[HSE06] Cu4Ni3Hf2 in #12 (remark: doubtful: it includes the strain energy of another functional's geometry): energy of formation = -0.2 eV per atom
[LDA] AgYSTe in #4: calculated band gap = 0.7 eV
[r2SCAN] MgCd3Te4 in Amm2, S substituting for Te (next to 2 Cd and 2 Mg), 1 in 16: substitution energy = -0.6 eV
[DD-r²SCANH] K2CaMgAs2 in P-4m2, Sn substituting for As, 1 in 8: calculated gap between filled and empty levels = 1.274 eV, net spin moment of the cell = 1 μB, largest spin moment on one atom = 0.388 μB
[PBEsol] Ti3VC2N2 in Cm: volume = 9 Å³ per atom
[HISS] CsNiCl3-type CoRbCl3(11-20) surface, 6.9 Å film (remark: doubtful: this k-mesh is coarse for a metal): electron affinity = 2.6 eV
[rev-vdW-DF2] TaWO4 in Cm, neutral W-on-Ta antisite, 36-atom cell, from the pure elements (remark: doubtful: it includes the strain energy of another functional's geometry): defect formation energy = 1.0 eV
[rev-vdW-DF2] GaZnBa in #62: density of states within about 0.4 eV of the Fermi level = 0.658 states/eV per atom
[LDA] ScYO2 in #166, neutral vacancy on the Sc sublattice, 28-atom cell (remark: doubtful): net spin moment of the cell = 0.215 μB, largest spin moment on one atom = 0.035 μB
[PBEsol] TaCo2Ni, (100) film, about 9 Å thick: work function = 4.5 eV
[MACE-MPA-0 (machine-learned potential)] La2ZnTiO6 in P21/c: volume = 13 Å³ per atom [experiment: volume 12.33 Å³/atom (diffraction)]
[r2SCAN] NbZr2 in #129: lattice constant a = 3.346 Å, lattice constant c = 11.55 Å
[PBEsol] Pt6MnMg5(001) surface in #71, 18.7 Å film: calculated band gap = 0.0 eV
[PBEsol] Pd2MgCa2 in #71: energy of formation = -0.6 eV per atom
[HISS] In4Pd4Mg5(110) surface in #87, 8.6 Å film: calculated band gap = 0.0 eV
[r2SCAN] Cu2Na3SbO6 in #12, substitutional Ag on the Cu site, 1 in 6 (remark: not the ground state): calculated widest gap near the Fermi level = 0.839 eV, calculated gap between filled and empty levels = 0.839 eV
[HSE06] CoTa5(010) surface in #65, 19.9 Å film: work function = 4.7 eV
[LDA] Al2CoSi2(010) surface in #12, 3.7 Å film: work function = 4.8 eV
[optPBE-vdW] AlGaAu2Ca in #129: density of states within about 0.2 eV of the Fermi level = 0.437 states/eV per atom
[HISS] Co2CuSrF8(010) surface in #65, 7.2 Å film: calculated band gap = 3.6 eV
[MS-B86bl] TaMoC2 in P3, Zr substituting for Ta (site 1 of 3), 1 in 9: density of states within about 0.4 eV of the Fermi level = 0.308 states/eV per atom
[PBEsol] Pd3Co2 in #166, neutral vacancy on the Pd sublattice (next to 3 Co and 9 Pd), 35-atom cell: density of states within about 0.4 eV of the Fermi level = 1.229 states/eV per atom, spin polarisation near the Fermi level = -39.98 %, net spin moment of the cell = 30.54 μB, largest spin moment on one atom = 1.899 μB
[AM05] Pt4CuAl7 in R3m, neutral Cu-on-Al antisite (site 1 of 7), 48-atom cell: density of states within about 0.4 eV of the Fermi level = 0.387 states/eV per atom
[r²SCAN+SOC] Al2Cu3NiHf2 in #156, substitutional W on the Hf site (14-fold site), 1 in 8: density of states within about 0.4 eV of the Fermi level = 0.394 states/eV per atom